SnAlTi₄C₂(112̄0) surface (space group P6̄m2), slab thickness = 4.6 Å; HSE12s; DOS within ~0.2 eV of EF 0.572 states/eV per atom
PtYAs (space group P6₃/mmc), Hf atom occupying an Y lattice site (site 1 of 2), substituted fraction x = 1/12; DFT-PBEsol; DOS within ~0.4 eV of EF 0.292 states/eV per atom
Sn₂Co (space group I4/mcm), Fe atom occupying a Co lattice site, substituted fraction x = 1/8; DFT-r2SCAN; DOS within ~0.4 eV of EF 0.553 states/eV per atom
Ga₂SrB₂O₇ (space group Cmcm); PBEsol+D3(BJ); calculated largest gap near EF 4.096 eV; calculated E_gap (HOMO-LUMO) 4.096 eV
Co₃MnSe₄ (space group P4̄3m), Cu atom occupying a Mn lattice site, substituted fraction x = 1/4; HSE12s (remark: doubtful); total magnetic moment per cell 38 μ_B; max. atomic spin moment ms 3.823 μ_B
AgAu₂ (space group Cmcm); DFT-PBEsol; mean atomic volume 17 Å³ per atom
Ru₂LaGeN(100) surface (space group Cmcm), slab thickness = 5.9 Å; DFT-HSE06 (remark: doubtful: it includes the strain energy of another functional's geometry); surface energy γ 1.8 J/m²
beta-W; DFT-r2SCAN; mean atomic volume 16 Å³ per atom [experiment: volume 16.42 Å³/atom (diffraction)]